Calculated properties

DFT (PBEsol) predicts that Sr₂Bi₃ (space group C2/m) has a unit-cell edge length a of 9.130 angstrom, a lattice constant b of 9.522 angstrom, a lattice parameter c of 4.560 angstrom, a ρ of 7.744 g/cc, a mean nearest-neighbour distance of 3.335 angstrom and a mean Sr–neighbor distance (8 nearest neighbors) of 3.508 angstrom.

hybrid DFT (HSE06) gives MnAlSi (space group Pnma) an enthalpy of formation of 0.10 eV/atom.

hybrid DFT (HSE06) predicts that GeNi₃Si₂ (space group P4mm) (on the lattice of PtNi3Si2) has a computed bandgap of 0.00 eV.

DFT (PBEsol) gives Zr3GeO8 (space group I-42m) (+1% biaxial strain in the (110) plane) a volume of 11.0 A^3/atom. Measurements on unstrained Zr3GeO8 (I-42m) find a volume of 10.91 Å³/atom (diffraction).

PET-OMAD-S (machine-learned potential) predicts that CaPbSn₂Te₄ (space group P2/m) has a volume of 32.1 A^3/atom.

DFT (r2SCAN) gives In₃P₂As (space group Pmn2₁) a ρ of 5.002 g/cc, a mean nearest-neighbour distance of 2.570 angstrom, a unit-cell edge length a of 4.224 angstrom, a lattice constant b of 12.69 angstrom, a lattice parameter c of 5.965 angstrom and an average distance from the In site to its 4 nearest neighbors of 2.587 angstrom.

hybrid DFT (HSE06) gives SrCu₃O₄ (space group P4/mmm) a net magnetic moment μ of 0.38 μB per atom.

DFT (PBEsol) gives BaPt4Mg (space group F-43m) a DOS within ~0.2 eV of E_F of 0.807 states/eV per atom, a Hill shear modulus of 43.66 GPa, a Hill-averaged Young's modulus of 118.9 GPa, a stiffness matrix element C11 of 197.8 GPa, a stiffness matrix element C12 of 116.7 GPa and a stiffness matrix element C44 of 45.87 GPa.